* ordered CsAgSe0.5Te0.5 (P-6m2, hexagonal): DFT-PBEsol lowest Γ-point phonon frequency excluding acoustic modes (imaginary reported as negative) 36.79 cm-1
* NaMgCuF6 (P312, trigonal): SevenNet-l3i5 (machine-learned potential) stiffness matrix element C44 16.59 GPa, νH 0.289, longitudinal acoustic velocity (polycrystalline average) 4.497 km s⁻¹, isotropic aggregate VS 2.451 km s⁻¹, θD from the mean sound velocity 348.0 K
* PdFeOTe (P4/nmm), -0.5% uniaxial strain along [110]: DFT-PBEsol mean lateral strain ε_lat 0.147 %
* CdZn3SiO6 (R3m, rhombohedral): DFT-PBEsol lowest Γ-point phonon frequency excluding acoustic modes (imaginary reported as negative) 35.50 cm-1
* Ir3Co2 (I4/mmm, tetragonal): optB88-vdW magnetization M 0.34 μB/atom
* Ac2O3 (P-3m1, trigonal), at 16 GPa: DFT-HSE06 mean atomic volume 16.1 Å3/atom [experiment: Ac2O3 (P-3m1) at ambient pressure: volume 18.16 Å³/atom (diffraction)]
* ScZrO (P4/nmm, tetragonal): DFT-HSE06 lowest Γ-point phonon frequency excluding acoustic modes (imaginary reported as negative) 116.4 cm-1
* Sc2MnIr2Sn (P-3m1, trigonal): PBEsol+SOC density of states within about 0.2 eV of the Fermi energy 0.590 states/eV per atom, maximum spin magnetic moment on a single atom 3.581 μB, largest magnitude of the atomic orbital moment μL 0.020 μB